Simulation summary

At the SCAN level, HfSiC2 (R3m) (biaxial ε∥ = -2.4%, (0001) plane) shows an E_strain of 17.51 meV per atom and a mean in-plane normal stress in the tension-positive convention of -9.233 GPa.
At the PET-MAD-S 1.6 (machine-learned potential) level, ScIrSi3 (scandium iridium silicide) (I4mm) shows an E_form of -0.66 eV/atom.
According to PBEsol, Mg4TeSe3 (Cm) has a compression modulus of 44 GPa.
At the PBE+D3(BJ) level, fluorite-type strontium chloride (Fm-3m) shows a calculated minimum direct energy gap of 5.552 eV. In experiments on SrCl2 (Fm-3m), the band gap is 7.5 eV (Cl K and L2).
At the PBE level, ZrW2 (Fd-3m) shows an average DOS within approximately ±0.2 eV of the Fermi level of 0.445 states/eV per atom.
At the HSE06@PBE level, zincblende zinc selenide (F-43m) (uniaxial strain ∥ [001]: -2.4%, transverse dimensions constant) shows a calculated electronic band gap of 2.45 eV. When unstrained ZnSe (F-43m) is measured, the band gap is 2.8 eV (0 K).
According to rev-vdW-DF2, cobalt aluminide (CoAl) (Pm-3m) (same cell size and shape as RuAl) has an average DOS within approximately ±0.2 eV of the Fermi level of 0.598 states/eV per atom, a Fermi-surface average of vF of 2.660 10⁵ m/s, a largest single-site spin moment (m_max) of 0.000 μB, a Drude ħω_p (rms average over x, y and z) of 3.669 eV and an orientationally averaged ρλ figure of merit of 17.85 10⁻¹⁶ Ω m².
At the PBEsol level, Zr (Fm-3m) shows a C44 of 49.00 GPa, a VRH Poisson's ratio of 0.351, a speed of sound (longitudinal, polycrystalline) of 4.505 km/s, a polycrystalline shear wave velocity of 2.159 km/s and a θD from elastic constants of 256.9 K. When Zr (P63/mmc) is measured, the Poisson's ratio is 0.34 (polycrystal, crystal bar), the longitudinal speed of sound is 4.65 km/s (polycrystal, 293 K) and the transverse speed of sound is 2.25 km/s (polycrystal, 293 K). When Zr (phase not stated) is measured, the Debye temperature is 290 K (5 K, calorimetric).
At the PBEsol level, L12 TaCo3 (Pm-3m) (+2% uniaxial strain along [001]) shows a ρ of 12.75 g/cc, an average nearest-neighbor distance of 2.522 Å, a shortest Ta–X distance (X in the first shell) of 2.522 Å, a longest Ta–X distance (X = first-shell neighbor) of 2.556 Å and a ⟨ε⊥⟩ of -0.628 %. When unstrained TaCo3 (α, Cu3Au type, Pm-3m) is measured, the density is 12.25 g/cm³ (X-ray density, metastable phase, X-ray diffraction).
According to LDA, Heusler YPd2In (same cell size and shape as YAu2In) has an average DOS within approximately ±0.2 eV of the Fermi level of 0.520 states/eV per atom and a Fermi-surface average of vF of 6.671 10⁵ m/s.
At the PBEsol level, NaLi2Co3O6 (sodium lithium cobalt oxide) (C2/m) shows an isotropic shear modulus μ (Hill approximation) of 90.88 GPa, a Young's modulus (Voigt–Reuss–Hill average) of 228.3 GPa, an ω_max(Γ) of the simulation cell of 614.1 cm⁻¹, an energy relative to the composition-weighted average of LiCoO2 and NaCoO2 in their R-3m forms of 23.14 meV per atom, a VRH Poisson's ratio of 0.256 and a speed of sound (longitudinal, polycrystalline) of 7.386 km/s.
At the HSE06 level, MgO (Fm-3m) (-3.6% biaxial strain in the (111) plane, other dimensions held) shows a calculated minimum direct energy gap of 7.112 eV. When unstrained MgO (cubic, Fm-3m) is measured, the band gap is 7.5 eV.